Computed values

* Cs3Bi2Br9 (P-3m1): vdW-DF3-opt2 ΔHf -1.3 eV per atom
* cubic perovskite thallium manganese trichloride: DFT-r2SCAN cell volume per atom 25 A^3/atom
* calciotantite (CaTa₄O₁₁): r2SCAN+D3 ΔHf -3.2 eV per atom
* CsNbB₂O₆ (Pmn2₁): DFT-r2SCAN cell volume per atom 15 A^3/atom [lab value: volume = 14.58 Å³/atom (diffraction)]
* KTA (KTiO(AsO₄)) (Pna2₁): DFT (LDA) (remark: of the electrons alone, at long wavelengths) refractive index (RI) 1.96, optical birefringence 0.140 [lab value: size of the birefringence = 0.0863 (at 1064 nm)]
* L12 ScPt₃: DFT-HSE06 ΔHf -1.2 eV per atom [lab value: formation enthalpy = -380 kJ/mol, or -0.98 eV/atom]
* hexagonal perovskite Ba₅Ta₄O₁₅: BLYP electronic contribution to the dielectric constant 4.56
* lithium fluoride (LiF): PBE+D3 cell volume per atom 8 A^3/atom [lab value: volume = 8.17 Å³/atom (diffraction)]
* Sr2SnSe5 (P21212): DFT-PBE cell volume per atom 28 A^3/atom [lab value: volume = 26.77 Å³/atom (293 K, diffraction)]
* rutile magnesium difluoride: LAK B0 111 GPa [lab value: bulk modulus = 97.1 GPa (rutile, single crystal, 298 K, isothermal, pressure derivative fixed at 5.1, high-pressure X-ray diffraction)]
* titanium mononitride (TiN): optB86b-vdW B0 292 GPa [lab value: bulk modulus = 325 GPa (cubic)]
* Ti₂Ga (P6₃/mmc): HSEsol μ_spin(Ti) 1.26 Bohr magnetons
* perovskite KCoF3 (Pm-3m): DFT-r2SCAN (remark: the highest polar mode's) νTO(Γ) 438 cm^-1
* Ruddlesden-Popper Ba₃Zr₂S₇ (P4₂/mnm): RPBE ΔHf -1.8 eV per atom
* neodymium tetraboride (NdB₄) (P4/mbm): DFT (LDA) cell volume per atom 10 A^3/atom [lab value: volume = 10.56 Å³/atom (diffraction)]
* tetragonal titanium dodecaberyllide: OFR2 ΔHf -0.2 eV per atom
* L21 Cu₂MnAl: BEEF-vdW, with its ensemble's spread ΔHf -0.2 eV per atom
* Be4Si2O7(OH)2 (Cmc21): rev-vdW-DF2 ΔHf -2.6 eV per atom
* CsCeCdSe₃ (Cmcm): vdW-DF3-opt2 μ_spin(Ce) 0.99 Bohr magnetons
* CsGdZnTe₃ (Cmcm): DFT (LDA) ΔHf -1.1 eV per atom
* stannite copper zinc tin selenide: rVV10 (remark: without LO-TO splitting) maximum zone-center phonon frequency (no LO-TO splitting) 208 cm^-1 [lab value: Cu2ZnSnSe4 (I-4): highest zone-centre phonon = 236 cm⁻¹ (powder, Raman)]
* bismuth orthosilicate (Bi₄Si₃O₁₂) (I-43d): SCAN c33 148 GPa, c44 54.7 GPa, c66 54.7 GPa
* tetragonal Fe2B (I4/mcm): HSEsol ΔHf -0.2 eV per atom [lab value: formation enthalpy = -71.2 kJ/mol (tetragonal)]
* strontium chromate(VI) (SrCrO₄) (P2₁/c): DFT-PBE ΔHf -2.4 eV per atom [lab value: formation enthalpy = -1435 kJ/mol (monoclinic)]